Calculated properties

crystal & symmetry & system & experimental value & theory & remark & result \\
\hline
carbon tetraiodide & Cmc2$_1$, no. 36 & - & - & optB88-vdW & - & calculated energy band gap 0.5 eV \\
PdSnSe$_4$ & C2/m, no. 12 & initial structure: P-1 & - & r2SCAN+rVV10 & doubtful: the gap is so narrow that the bands may be crossed or inverted & calculated energy band gap 0.1 eV \\
PdSiSe$_3$ & C2/m, no. 12 & uniaxial [100] strain of -2% & - & GW (G₀W₀@r2SCAN) & - & calculated minimum direct energy gap 2.239 eV \\
FeCoPd4Ni5 & Cm & -1.5% biaxial strain in the (001) plane & - & SevenNet-0 (machine-learned potential) & - & energy difference ΔE with respect to the unstrained lattice 3.261 meV per atom; average in-plane normal stress (+ tensile, − compressive) -2.820 GPa \\
kotulskite (palladium monotelluride) & - & - & volume = 21.17 Å³/atom (diffraction) & MACE-MPA-0 (machine-learned potential) & - & average volume per atom 22 Å3/atom \\
copper indium telluride & Pm, no. 6 & - & CuInTe2 (I-42d): electron mass = 0.16 m_e (single crystal, density-of-states, from transport analysis, carrier concentration and mobility) & TASK & - & electron effective mass 0.30 m0 \\
gray arsenic & R-3m, no. 166 & (0001) plane strained biaxially by +2.4% & - & LDA & - & lowest zone-center optical phonon frequency (negative if imaginary) 137.6 cm^-1 \\
U$_2$RuC$_2$ & I4/mmm, no. 139 & - & - & LDA & - & density of states within about 0.2 eV of the Fermi energy 1.531 states/eV per atom; largest on-site spin moment 0.000 μ_B \\
Cu3AgCd2Si2Se8 & C2 & - & - & HSE06 & - & calculated minimum direct energy gap 1.476 eV \\
TaZrSe$_2$ & P6$_3$/mmc, no. 194 & - & - & SevenNet-l3i5 (machine-learned potential) & - & K$_0$ 104 GPa \\
V$_4$FeO$_4$ & I4/m, no. 87 & - & - & PBEsol & - & calculated energy band gap 0.0 eV \\
Ag$_2$CdSiS$_2$Se$_2$ & C2, no. 5 & uniaxial [010] strain of +0.8% & - & PET-OMat-S (machine-learned potential) & - & average volume per atom 25 Å3/atom \\
Co$_4$AgNiAl$_2$ & Cmmm, no. 65 & - & - & PBEsol+DMFT & - & calculated energy band gap 0.0 eV \\
V$_2$Co & P-3m1, no. 164 & - & - & LDA & - & density of states within about 0.2 eV of the Fermi energy 1.333 states/eV per atom; spin polarisation of the electronic states near the Fermi level 29.98 %; largest on-site spin moment 0.626 μ_B \\
GdPt$_3$Ge & P4mm, no. 99 & - & - & HISS & without LO-TO splitting & highest-frequency Γ mode without LO–TO splitting 305 cm^-1 \\
monoclinic copper germanium sulfide & - & - & band gap = 1.59 eV (exciton photoluminescence) & MS1 & - & calculated energy band gap 0.5 eV \\
strontia & Pm-3m, no. 221 & under 20 GPa pressure & SrO (Fm-3m) at ambient pressure: volume = 17.19 Å³/atom (298 K, diffraction) & PBEsol & - & average volume per atom 13 Å3/atom \\
FePd2 & Pnma & - & - & PET-OMat-S (machine-learned potential) & - & ΔH$_f$ -0.1 eV per atom \\
C$_2$H$_6$Hg$_2$O$_6$S$_2$ & C2/c, no. 15 & under 4.5 GPa pressure & - & HSE06+D3(BJ) & - & calculated minimum direct energy gap 4.273 eV \\
BaGeAs2O8 & C2/m & - & - & HSE06 & - & calculated minimum direct energy gap 5.062 eV; median optical excitation energy 12.26 eV \\
NbRu$_2$Li & Fm-3m, no. 225 & - & - & PBEsol & - & density of states within about 0.2 eV of the Fermi energy 0.844 states/eV per atom; average band velocity magnitude at E$_F$ 3.728 10⁵ m/s; VRH shear modulus G 67.88 GPa; isotropic Young's modulus in the Voigt–Reuss–Hill (VRH) scheme 182.9 GPa; C$_{11}$ 291.8 GPa; C$_{12}$ 154.1 GPa \\
Hf$_2$TiNi$_4$Ge$_4$ & Immm, no. 71 & uniaxial [010] strain of -0.8% & - & HSE06 & - & calculated energy band gap 0.0 eV \\
Ta2Se3 & P21/m & +1.5% biaxial strain in the (001) plane & - & HISS & - & calculated energy band gap 0.0 eV \\
BaLi$_4$Sb$_2$ & R-3m, no. 166 & [0001]–[11-20] shear strain: +2.25% & - & HSE06 & - & calculated minimum direct energy gap 1.662 eV; median optical excitation energy 3.901 eV \\